Simulation summary

- ZnHgTe2 [P-4m2]: PBEsol atomic volume 31.0 Å³ per atom
- BaPdH2 [R-3m]: BEEF-vdW second-order elastic constant C13 17.69 GPa, second-order elastic constant C33 33.47 GPa, second-order elastic constant C44 2.96 GPa, Voigt-Reuss-Hill Poisson ratio ν_VRH 0.373, polycrystalline P-wave velocity 2.768 km s⁻¹, shear sound speed (polycrystalline) 1.246 km s⁻¹
- Ag1 Al3 Ge2 Sc3 [P-62m]: PBEsol (remark: without LO-TO splitting) highest phonon wavenumber at q = 0 (without LO–TO splitting) 334 1/cm
- orthorhombic iron disulphide, under 8 GPa: r2SCAN distance from sulfur to the furthest atom in its first coordination sphere 2.214 Å, volume change -4.479 %
- Ga2S3 [Imm2], -0.5% biaxial strain in the (001) plane: SCAN+rVV10 atomic volume 21.2 Å³ per atom [observed: unstrained Ga2S3 (Cc): volume 21.34 Å³/atom (294 K, diffraction)]
- Ca2 Sr1 Zn2 [Cmmm]: HSE06 bulk modulus B0 23 GPa
- Ni4 Sn1 Y1 [Cmmm]: r2SCAN formation energy -0.37 eV atom⁻¹
- B1 Pt1 Rh2 Sc1 [P4/mmm]: MS0 electronic DOS in a window of about ±0.2 eV centered on the Fermi energy 0.058 states/eV per atom
- Bi1 Co4 In4 Sb3 [P-43m]: HSE06 electronic DOS in a window of about ±0.4 eV centered on the Fermi energy 0.551 states/eV per atom
- Pd1 Pt1 Ti4 [P4/mmm]: PET-OMat-S (machine-learned potential) Hill-averaged shear modulus GH 57.57 GPa, Young's modulus E in the Hill approximation 152.1 GPa, second-order elastic constant C11 200.0 GPa, second-order elastic constant C12 132.0 GPa, second-order elastic constant C13 109.2 GPa, second-order elastic constant C33 179.2 GPa
- Ir1 Lu2 Ni3 [R-3m]: HSE06 min. optical phonon freq. at Γ (imag. as negative) 84.55 1/cm
- Al1 Be1 In1 S1 Se3 [P1]: r2SCAN formation energy -0.93 eV atom⁻¹
- tungsten hexachloride (WCl6) [R-3], under 4 GPa: r²SCAN+D3(BJ) (remark: without LO-TO splitting) highest phonon wavenumber at q = 0 (without LO–TO splitting) 430 1/cm [observed: WCl6 (R-3) at ambient pressure: highest zone-centre phonon 409 cm⁻¹ (powder, 295 K, FT-Raman)]
- CdZr2N [R3m]: r2SCAN atomic volume 17.5 Å³ per atom
- Mn1 Rb2 S4 Sn1 [I-42m]: HSE06 hole effective mass (harmonic mean over directions) 1.332 m_e, max. atomic spin moment ms 4.524 Bohr magnetons
- Ba1 Ga1 Hg1 Zn2 [Imm2], under 2 GPa: MACE-MPA-0 (machine-learned potential) min. optical phonon freq. at Γ (imag. as negative) 44.67 1/cm
- Al1 As1 Ga2 N2 [Imm2]: PBEsol atomic volume 14.2 Å³ per atom
- Ag1 F6 K1 Pb1 [P312]: r²SCAN+SOC formation energy -2.12 eV atom⁻¹
- As2 Ca2 Sr1 [P-3m1], (0001)-plane biaxial strain: +1.2%: optB88-vdW strain-induced change in total energy 1.903 meV per atom, average in-plane normal stress (+ tensile, − compressive) 0.820 GPa
- ScAuAg [I4mm]: HSE12s electronic DOS in a window of about ±0.2 eV centered on the Fermi energy 0.291 states/eV per atom, avg. Fermi velocity vF 6.644 10⁵ m/s, Hill-averaged shear modulus GH 48.71 GPa, Young's modulus E in the Hill approximation 126.9 GPa, second-order elastic constant C11 137.4 GPa, second-order elastic constant C12 101.1 GPa
- As2 Si2 Ta1 W1 [P4mm]: HSE06 computed band gap Eg 0.00 eV
- Cs2 S3 Te1 Y2 [P3m1], (0001)-plane biaxial strain: -3%: PBEsol (remark: doubtful) ε(0) 13.4
- O9 Pb3 Sn1 Ti2 [P4mm]: MACE-MPA-0 (machine-learned potential) Hill-averaged shear modulus GH 33.55 GPa, Young's modulus E in the Hill approximation 86.68 GPa, second-order elastic constant C11 168.2 GPa, second-order elastic constant C12 86.16 GPa, second-order elastic constant C13 49.75 GPa, second-order elastic constant C33 54.34 GPa
- magnesium orthogermanate (Mg2GeO4) [Fd-3m], uniaxially strained by +3% along [001], zero transverse strain: r2SCAN strain-induced change in total energy 7.853 meV per atom, uniaxial normal stress (compression negative) 8.105 GPa